Simulation summary

formula & space group & case & method & remark & volume [Å³/atom] & lab value \\
\hline
ZrTiO4 & P21 & - & PBE & - & 11 & - \\
tetragonal ZrO2 & - & +2% uniaxial strain along [100] & rigid-ion Morse (force field) & doubtful: this method may have relaxed the cell to another structure than the given one & 11 & unstrained ZrO2 (P42/nmc): volume = 11.13 Å³/atom (diffraction) \\
Hf3Sn3N8 & P-6 & - & PBEsol & doubtful & 17 & - \\
Au2ScGaS4 & P-3m1 & - & SevenNet-0 (machine-learned potential) & - & 22 & - \\
CoNiB & Ima2 & -1% biaxial strain in the (001) plane & PBE & - & 9 & - \\
BaSrHf2O6 & P4/mmm & +2% uniaxial strain along [110] & PBE & doubtful: the cells may differ in a second way, such as a distortion that only some of them made, so their differences needn't come from the stated change & 15 & - \\
LiAsO3 & R-3c & - & MACE-MPA-0 (machine-learned potential) & - & 12 & LiAsO3 (R-3): volume = 9.48 Å³/atom (diffraction) \\
Sn2Ge3Te5 & C2/m & +1.5% biaxial strain in the (001) plane & rev-vdW-DF2 & - & 31 & - \\